First-principles data

| compound | symmetry | system | method | remark | mean atomic volume [Å3/atom] | observed |
|---|---|---|---|---|---|---|
| tetragonal Zn4Sb2S | #123 | - | PBEsol | - | 22.0 | - |
| chalcopyrite MgSiN2 | I-42d | - | revPBE | - | 10.9 | - |
| Bi4O4SeTe | C2/m | - | MACE-MPA-0 (machine-learned potential) | - | 19.8 | - |
| Pb2SbVO6 | Pmm2 | +1% uniaxial strain along [010] | SevenNet-0 (machine-learned potential) | - | 13.6 | - |
| monoclinic Ag2SnHfO4 | #8 | - | rev-vdW-DF2 | - | 13.3 | - |
| monoclinic In2GaYN4 | #6 | - | r2SCAN | - | 15.0 | - |
| tetragonal Nb2CN | #123 | uniaxial strain ε = +1.5% along [100] | PET-OMat-S (machine-learned potential) | - | 11.3 | - |
| rhombohedral LaYAl2O6 | #155 | - | PBE | - | 10.8 | - |
| tetragonal CeLaCo2Si2 | #99 | under biaxial strain of -0.5% in the (001) plane | PET-OMat-S (machine-learned potential) | - | 19.2 | - |
| Ba3O2Te | I4/mmm | - | PBEsol | - | 30.4 | - |
| orthorhombic In2GaP3 | #44 | uniaxial strain ε = +0.75% along [100] | MACE-MPA-0 (machine-learned potential) | - | 24.8 | - |
| hexagonal B2NP | #187 | at a pressure of 1 GPa | GFN1-xTB (tight binding) | doubtful: it relaxed to a cell whose proportions differ from the given one's by over 8% | 12.5 | - |
| trigonal ordered MoSe0.25Te1.75 | #156 | - | rev-vdW-DF2 | - | 24.7 | - |
| orthorhombic Hf2Ni3Si4 | #64 | - | PBE | - | 13.6 | - |
| fcc Ag | - | - | TPSS | - | 17.1 | volume = 17.05 Å³/atom (293 K, diffraction) |
| orthorhombic Ta2NbSi6 | #21 | under biaxial strain of +3% in the (001) plane | CHGNet 0.3.0 (machine-learned potential) | - | 15.3 | - |
| RbLiTa2O6 | R3m | - | PBE | - | 13.0 | - |
| GaAlBP3 | Cm | - | LDA | - | 16.2 | - |
| LiPbAlBi2 | Pmmm | - | PBEsol | - | 31.4 | - |
| WMo | Cmme | -0.75% biaxial strain in the (001) plane | SevenNet-0 (machine-learned potential) | - | 16.1 | - |
| monoclinic Ga4P2AsSb | #8 | - | LDA | - | 22.4 | - |
| wurtzite SiGe | P63mc | - | PET-OMAD-S (machine-learned potential) | - | 21.2 | - |
| Ge | P43212 | - | PET-MAD-S 1.6 (machine-learned potential) | - | 20.8 | volume = 20.45 Å³/atom (diffraction) |
| Nb | Fm-3m | - | AM05 | - | 18.3 | Nb (Im-3m): volume = 18.07 Å³/atom (diffraction) |
| Ga2AlBN2As2 | P3m1 | - | WC | - | 14.7 | - |
| orthorhombic WMo2VSe8 | #25 | - | GFN1-xTB (tight binding) | doubtful: it relaxed to a cell whose proportions differ from the given one's by over 8% | 18.7 | - |
| CsS2O6 | Fd-3m | - | MACE-MPA-0 (machine-learned potential) | - | 11.5 | - |
| trigonal TiSSe | #156 | - | PBE+D3(BJ) | - | 19.3 | - |
| beta-quartz SiO2 | - | uniaxial strain ε = +0.5% along [1-100] | r2SCAN | - | 13.7 | unstrained SiO2 (P6222): volume = 13.23 Å³/atom (diffraction) |
| alpha-Si3N4 | - | under biaxial strain of -0.5% in the (11-20) plane | GFN1-xTB (tight binding) | - | 11.4 | unstrained Si3N4 (P31c): volume = 10.49 Å³/atom (diffraction) |
| MgSnS2 | P4/nmm | - | rVV10 | - | 26.5 | - |
| Mo2SbS2 | P21/m | - | PBE | - | 19.3 | volume = 18.68 Å³/atom (diffraction) |